Computed values

1. cubic BAs, -1.6% biaxial strain in the (001) plane: PBE density 5.213 g/cm^3, average distance from each atom to its closest neighbor 2.070 angstrom, minimum first-shell coordination distance d_min of B 2.070 angstrom, first-shell B bond distance (max.) 2.070 angstrom, out-of-plane strain ε_⊥ for the (001) orientation 0.774 %; vs expt.: unstrained BAs (F-43m): density 5.22 g/cm³
2. tetragonal CaSnTi2O6 in P4/mmm: PBE density 4.851 g/cm^3, average distance from each atom to its closest neighbor 2.108 angstrom, lattice constant a 3.912 angstrom, unit-cell edge length c 7.840 angstrom, average of the 12 shortest interatomic distances from the Sn site 2.804 angstrom
3. tetragonal In2NP in P-4m2: PBE density 5.471 g/cm^3, average distance from each atom to its closest neighbor 2.326 angstrom, lattice constant a 3.895 angstrom, unit-cell edge length c 5.494 angstrom, average of the 4 shortest interatomic distances from the In site 2.390 angstrom
4. cubic CdPd in Pm-3m: PBE density 10.30 g/cm^3, average distance from each atom to its closest neighbor 2.840 angstrom, lattice constant a 3.279 angstrom, average of the 8 shortest interatomic distances from the Cd site 2.840 angstrom
5. Sn3STe2 in P-3m1: PBE density 5.928 g/cm^3, average distance from each atom to its closest neighbor 3.076 angstrom, lattice constant a 4.404 angstrom, unit-cell edge length c 10.73 angstrom, average of the 6 shortest interatomic distances from the Sn site 3.112 angstrom
6. MnP-type CrP: PBEsol density 5.874 g/cm^3, average distance from each atom to its closest neighbor 2.284 angstrom, lattice constant a 5.281 angstrom, lattice parameter b 3.017 angstrom, unit-cell edge length c 5.889 angstrom, average of the 6 shortest interatomic distances from the Cr site 2.334 angstrom; vs expt.: density 5.5 g/cm³ (single crystal, 300 K, electrolytic crystals, specific gravity), a = 5.36, b = 3.11, c = 6.02 Å (on the paper's own axes)
7. monoclinic Zr3Ti3CrN7 in Cm: PBE density 6.273 g/cm^3, average distance from each atom to its closest neighbor 2.135 angstrom, lattice constant a 9.825 angstrom, lattice parameter b 4.430 angstrom, unit-cell edge length c 6.977 angstrom, angle β between the conventional lattice vectors a and c 98.52 deg
8. Mg2SeSO8 in Amm2: PBEsol density 3.408 g/cm^3, average distance from each atom to its closest neighbor 1.644 angstrom, lattice constant a 6.538 angstrom, lattice parameter b 5.328 angstrom, unit-cell edge length c 8.047 angstrom, average of the 6 shortest interatomic distances from the Mg site 2.109 angstrom
9. InAlSe3 in R-3c: PBEsol density 5.591 g/cm^3, average distance from each atom to its closest neighbor 2.546 angstrom, lattice constant a 6.711 angstrom, unit-cell edge length c 17.30 angstrom, average of the 3 shortest interatomic distances from the Se site 2.548 angstrom
10. rhombohedral TaSiC2 in R3m: PBEsol density 7.950 g/cm^3, average distance from each atom to its closest neighbor 1.956 angstrom, lattice constant a 3.190 angstrom, average of the 4 shortest interatomic distances from the Ta site 2.072 angstrom
11. rhombohedral Ca2Zn5O7 in R3m: PBE density 4.442 g/cm^3, average distance from each atom to its closest neighbor 2.023 angstrom, lattice constant a 3.394 angstrom, unit-cell edge length c 58.35 angstrom, average of the 4 shortest interatomic distances from the Ca site 2.190 angstrom
12. tetragonal Ag2FBr in P4/mmm: PBEsol density 6.889 g/cm^3, average distance from each atom to its closest neighbor 2.575 angstrom, lattice constant a 3.838 angstrom, unit-cell edge length c 5.150 angstrom, average of the 6 shortest interatomic distances from the Ag site 2.667 angstrom
13. cubic Ti4Ir7Ge6 in Im-3m: PBEsol density 12.88 g/cm^3, average distance from each atom to its closest neighbor 2.567 angstrom, lattice constant a 7.982 angstrom, average distance from the Ir site to its first coordination shell 2.501 angstrom
14. orthorhombic ordered GeSe0.5S0.5 in Pmc21: PBEsol density 5.147 g/cm^3, average distance from each atom to its closest neighbor 2.492 angstrom, lattice constant a 3.725 angstrom, lattice parameter b 5.712 angstrom, unit-cell edge length c 7.770 angstrom, average distance from the Ge site to its first coordination shell 2.889 angstrom
15. rhombohedral ScTaP2Cl2 in R-3m: PBE density 5.215 g/cm^3, average distance from each atom to its closest neighbor 2.558 angstrom, lattice constant a 4.752 angstrom, unit-cell edge length c 17.52 angstrom, average of the 8 shortest interatomic distances from the Sc site 2.765 angstrom
16. tetragonal TiTaC2 in P4/mmm: PBEsol density 10.01 g/cm^3, average distance from each atom to its closest neighbor 2.186 angstrom, lattice constant a 3.097 angstrom, unit-cell edge length c 4.372 angstrom, average of the 6 shortest interatomic distances from the Ti site 2.189 angstrom
17. tetragonal CdPd6Au in P4/mmm: PBEsol density 12.86 g/cm^3, average distance from each atom to its closest neighbor 2.781 angstrom, lattice constant a 3.939 angstrom, unit-cell edge length c 7.889 angstrom, average of the 12 shortest interatomic distances from the Cd site 2.792 angstrom
18. monoclinic LaLi2InO4 in C2/m, at 10 GPa: PBEsol density 6.099 g/cm^3, average distance from each atom to its closest neighbor 2.079 angstrom, average of the 6 shortest interatomic distances from the In site 2.183 angstrom
19. Heusler Co2FeGe: PBE density 8.668 g/cm^3, average distance from each atom to its closest neighbor 2.484 angstrom, lattice constant a 5.736 angstrom, average of the 8 shortest interatomic distances from the Ge site 2.484 angstrom; vs expt.: a = 5.738 Å
20. cubic Rb4ZrSe4 in P-43m, -2% biaxial strain in the (110) plane: PBEsol density 3.828 g/cm^3, average distance from each atom to its closest neighbor 2.935 angstrom, minimum first-shell coordination distance d_min of Zr 2.523 angstrom, first-shell Zr bond distance (max.) 2.524 angstrom, out-of-plane strain ε_⊥ for the (110) orientation 1.871 %
21. Sr2HfSnO6 in P4/m: PBEsol density 7.051 g/cm^3, average distance from each atom to its closest neighbor 2.168 angstrom, lattice constant a 5.692 angstrom, unit-cell edge length c 4.132 angstrom, average of the 6 shortest interatomic distances from the Sn site 2.057 angstrom
22. monoclinic Ga2Al2SbPAs2 in C2: r2SCAN density 4.358 g/cm^3, average distance from each atom to its closest neighbor 2.442 angstrom
23. orthorhombic Cr3Nb2WN6 in Cmmm: PBEsol density 8.832 g/cm^3, average distance from each atom to its closest neighbor 2.102 angstrom, lattice constant a 4.263 angstrom, lattice parameter b 12.79 angstrom, unit-cell edge length c 4.205 angstrom, average of the 6 shortest interatomic distances from the Cr site 2.122 angstrom
24. tetragonal LiInF2 in P4/mmm: PBE density 3.863 g/cm^3, average distance from each atom to its closest neighbor 2.495 angstrom, lattice constant a 3.710 angstrom, unit-cell edge length c 4.990 angstrom, average of the 6 shortest interatomic distances from the In site 2.580 angstrom
25. Co in Fm-3m: PBE density 8.983 g/cm^3, average distance from each atom to its closest neighbor 2.488 angstrom, lattice constant a 3.519 angstrom, average of the 12 shortest interatomic distances from the Co site 2.488 angstrom; vs expt.: density 8.8 g/cm³ (fcc, 298 K), a = 3.545 Å (α (fcc), above 422 °C)
26. tetragonal Pb2CrN2 in I4/mmm: rev-vdW-DF2 density 8.446 g/cm^3, average distance from each atom to its closest neighbor 2.096 angstrom, lattice constant a 3.572 angstrom, unit-cell edge length c 15.24 angstrom, average of the 2 shortest interatomic distances from the Cr site 1.781 angstrom
27. Pb4CGe3 in Amm2: PBEsol density 7.833 g/cm^3, average distance from each atom to its closest neighbor 2.523 angstrom, lattice constant a 4.264 angstrom, lattice parameter b 8.621 angstrom, unit-cell edge length c 12.21 angstrom, average distance from the Pb site to its first coordination shell 2.540 angstrom
28. cubic BiSn in Fm-3m, +1% uniaxial strain along [110]: PBE density 8.407 g/cm^3, average distance from each atom to its closest neighbor 3.186 angstrom, minimum first-shell coordination distance d_min of Sn 3.186 angstrom, first-shell Sn bond distance (max.) 3.188 angstrom, average transverse strain -0.425 %
29. rock salt PbTe in Fm-3m, -1% biaxial strain in the (110) plane: PBE density 7.973 g/cm^3, average distance from each atom to its closest neighbor 3.249 angstrom, minimum first-shell coordination distance d_min of Te 3.249 angstrom, first-shell Te bond distance (max.) 3.276 angstrom, out-of-plane strain ε_⊥ for the (110) orientation 0.681 %; vs expt.: unstrained PbTe (NaCl type, Fm-3m): density 8.25 g/cm³ (X-ray density from lattice constant)
30. HfO2 in P3121: PBEsol density 4.793 g/cm^3, average distance from each atom to its closest neighbor 1.936 angstrom, lattice constant a 6.128 angstrom, unit-cell edge length c 6.728 angstrom, average of the 4 shortest interatomic distances from the Hf site 1.936 angstrom; vs expt.: HfO2 (tetragonal, P42/nmc): density 10.01 g/cm³ (high-temperature phase)
31. CsCl-type RbCl, +0.5% biaxial strain in the (110) plane: PBEsol density 3.396 g/cm^3, average distance from each atom to its closest neighbor 3.364 angstrom, minimum first-shell coordination distance d_min of Rb 3.364 angstrom, first-shell Rb bond distance (max.) 3.384 angstrom, out-of-plane strain ε_⊥ for the (110) orientation -0.369 %; vs expt.: unstrained RbCl (cubic, Fm-3m): density 2800 kg/m³, or 2.8 g/cm³ (298 K)
32. Ge4SnSe5 in I4/mmm: PBEsol density 5.909 g/cm^3, average distance from each atom to its closest neighbor 2.733 angstrom, lattice constant a 3.999 angstrom, unit-cell edge length c 28.26 angstrom, average of the 6 shortest interatomic distances from the Ge site 2.818 angstrom